DFT results

optB86b-vdW gives LaCoGe3 [I4mm] a longitudinal sound velocity of 4.85 km s⁻¹, a transverse sound velocity of 2.75 km s⁻¹ and a Debye temperature TD of 344 K.

r2SCAN+rVV10 gives barium nickel tantalate [P-3m1] a Ni spin moment of 1.69 μ_B.

DFT-r2SCAN predicts that Cu2Y [Imma] has an effective isotropic shear modulus μ of 18.7 GPa, a Young's modulus (isotropic average) of 52.3 GPa, an isotropic transverse contraction ratio of 0.400, a second-order elastic constant C12 of 63.2 GPa, a second-order elastic constant C13 of 94.8 GPa and a second-order elastic constant C44 of 13.8 GPa.

r2SCAN+U predicts that delafossite copper(I) chromite has a bulk elastic modulus of 174 GPa. Experimentally, it has a bulk modulus of 156 GPa (delafossite, rhombohedral, powder, high-pressure XRD).

r2SCAN, at 300 K with vibrations gives cubic cadmium monosulfide [F-43m] a cell volume per atom of 25.5 A^3/atom. Measurements on it find a volume of 24.81 Å³/atom (diffraction).

revTPSS predicts that TbInO3 [P63cm] (remark: 4f levels left out) has a calculated smallest direct gap of 2.29 eV.

r2SCAN+rVV10, corrected for spin-orbit coupling gives NaInTe2 [I4/mcm] a formation energy from the elements of -0.72 eV atom⁻¹.

vdW-DF2 gives eitelite Na2MgC2O6 a bulk elastic modulus of 69 GPa. In experiments on it, the bulk modulus is 71.1 GPa (single crystal, synchrotron single-crystal XRD in a diamond-anvil cell to 13.7 GPa).

mBJ predicts that Bi2Mg2Ca [P-3m1] (lattice parameters and atomic positions from r2SCAN+rVV10) has a calculated smallest direct gap of 1.30 eV.

B3LYP gives rock salt cobaltous oxide [Fm-3m] a Co spin moment of 2.58 μ_B. Experiment gives it an ordered moment of 3.8 μB (for Co, bulk).

optB88-vdW predicts that Rb2CuCl4 [Cmce] has a Cu spin moment of 0.51 μ_B.

DFT-PBEsol predicts that perovskite rubidium cobalt trifluoride has a formation energy from the elements of -2.14 eV atom⁻¹.

MS2 gives pyrophanite (manganese metatitanate) (remark: in its own antiferromagnetic order) a magnetization M of 0.00 μB/atom.

r2SCAN+D3 predicts that caesium iodate [R3m] has a cell volume per atom of 20.1 A^3/atom. In the lab, CsIO3 (R3m) shows a volume of 20.37 Å³/atom (296 K, diffraction).

BLYP gives corundum-type Nb2Mg4O9 (remark: of the electrons alone, at long wavelengths) a refractive index (RI) of 2.00 and a birefringence Δn of 0.0191.

DFT-HSE06 gives zinc blende boron monophosphide a maximum phonon frequency at Γ with the non-analytical term correction of 847 1/cm and a wavenumber of the LO mode at the zone centre of 847 1/cm. Measurements on it find a zone-centre LO phonon of 103.4 meV (zincblende, 300 K, Raman).

r2SCAN+D3 predicts that zinc monoselenide has a formation energy from the elements of -0.83 eV atom⁻¹. Experiment gives it a formation enthalpy of -163 kJ/mol (298 K).

B3LYP gives antigorite m = 17 (Mg48Si34O147H62) an effective isotropic shear modulus μ of 38.5 GPa, a Young's modulus (isotropic average) of 95.3 GPa, an isotropic transverse contraction ratio of 0.237, a second-order elastic constant C11 of 61.6 GPa, a second-order elastic constant C12 of 10.3 GPa and a second-order elastic constant C13 of 12.9 GPa.

vdW-DF2 predicts that α-alane (aluminum trihydride) has an a-axis lattice constant of 4.662 Å and a lattice constant c of 11.850 Å. Experimentally, it has a = 4.449, c = 11.804 Å (α).

DFT-HSE06 gives barium lithium fluoride [Pm-3m] (with r2SCAN cell and atomic positions) (remark: on the structure from r²SCAN) an ε∞ of 2.44.

DFT (LDA) gives AlB2-type TaB2 [P6/mmm] a longitudinal sound velocity of 7.04 km s⁻¹, a transverse sound velocity of 4.18 km s⁻¹ and a Debye temperature TD of 664 K. In experiments on TaB2 (P6/mmm), the Debye temperature is 545 K.

BEEF-vdW gives cubic BAs [F-43m] a cell volume per atom of 14.0 A^3/atom. In the lab, it shows a volume of 13.63 Å³/atom (diffraction).

optB88-vdW predicts that C15 LaPt2 [Fd-3m] has an a-axis lattice constant of 7.866 Å. In experiments on LaPt2 (Fd-3m), a = 7.755 Å (diffraction).

PBE0 gives chalcopyrite AgFeSe2 [I-42d] (on the r2SCAN structure) a calculated smallest direct gap of 2.49 eV.